Simulation summary

Q: What does hybrid DFT (HSE06) give for Zr2WTa3 intermetallic (R-3m)?
A: The V/N is 19.7 A^3/atom.

Task: estimate the DFT-PBEsol result for CsRbLiRhBr6 (P3m1).
Answer: V/N 29.9 A^3/atom

Task: estimate the PET-OMat-S (machine-learned potential) result for MnGe4SSe4 (R3m) (remark: not the ground state).
Answer: V/N 22.6 A^3/atom

In experiments on Ag2HgSnSe4 (Pmn21), the volume is 27.13 Å³/atom (diffraction).
Task: estimate the HISS result for silver mercury tin selenide (Ag2HgSnSe4) (I-42m).
Answer: V/N 27.9 A^3/atom

Q: What does SevenNet-0+D3(BJ) (machine-learned potential) give for SrLa2O2F4 (I4/mmm)?
A: The V/N is 14.9 A^3/atom.

Q: What does hybrid DFT (HSE06) give for AgAl2S3I (Cm)?
A: The V/N is 24.9 A^3/atom.

Task: estimate the PET-MAD-S 1.6 (machine-learned potential) result for indium selenide (In4Se3) (R-3m).
Answer: V/N 26.2 A^3/atom

Q: What does optB88-vdW give for calcium yttrium selenide (CaYSe2) (P4/mmm)?
A: The V/N is 24.8 A^3/atom.

Q: What does HISS give for Cd2SeTe (R3m)?
A: The V/N is 31.5 A^3/atom.

Q: What does PET-OMat-S (machine-learned potential) give for HfMnAuRh intermetallic (F-43m)?
A: The V/N is 17.0 A^3/atom.

Experimentally, In2O3 (R-3c) has a volume of 12.61 Å³/atom (diffraction).
Q: What does DFT-PBEsol give for indium oxide (In2O3) (R3m)?
A: The V/N is 13.3 A^3/atom.

Q: What does DFT (r2SCAN) give for Sr2ZnPAs (P2_1/m)?
A: The V/N is 27.8 A^3/atom.

Q: What does DFT-PBEsol give for ZnPt2In (Pmm2) (+0.5% biaxial strain in the (010) plane)?
A: The V/N is 15.9 A^3/atom.

Q: What does MACE-MPA-0 (machine-learned potential) give for Ag2Hf2NbPO10 (C2)?
A: The V/N is 14.8 A^3/atom.

Q: What does DFT-PBEsol give for V2Co3Ni intermetallic (Cmmm) (10 GPa)?
A: The V/N is 10.4 A^3/atom.

Task: estimate the PET-MAD-S 1.6 (machine-learned potential) result for Sn2TaNbO7 (Cm) (+3% uniaxial strain along [001]).
Answer: V/N 14.3 A^3/atom

Task: estimate the WC result for MoMgZn2 intermetallic (P4/mmm).
Answer: V/N 15.3 A^3/atom

Q: What does PET-MAD-S 1.6 (machine-learned potential) give for zirconium vanadium nitride (ZrVN2) (P-6)?
A: The V/N is 11.2 A^3/atom.

Task: estimate the DFT-PBEsol result for titanium molybdenum boride (TiMo2B4) (Immm).
Answer: V/N 9.4 A^3/atom

Task: estimate the PET-MAD-S 1.6 (machine-learned potential) result for Bi2O2Te (I4/mmm) (+2% uniaxial strain along [001]).
Answer: V/N 20.6 A^3/atom

Q: What does DFT-PBEsol give for MgCd3S4 (P-43m)?
A: The V/N is 24.2 A^3/atom.

Task: estimate the optPBE-vdW result for Ba2CuZn intermetallic (R3m).
Answer: V/N 37.6 A^3/atom

Task: estimate the PET-OMAD-S (machine-learned potential) result for VW3N4 (Amm2).
Answer: V/N 9.7 A^3/atom

Experiment gives unstrained HgSe (F-43m) a volume of 27.98 Å³/atom (diffraction).
Q: What does WC give for zinc-blende HgSe (F-43m) (-2% biaxial strain in the (111) plane)?
A: The V/N is 28.5 A^3/atom.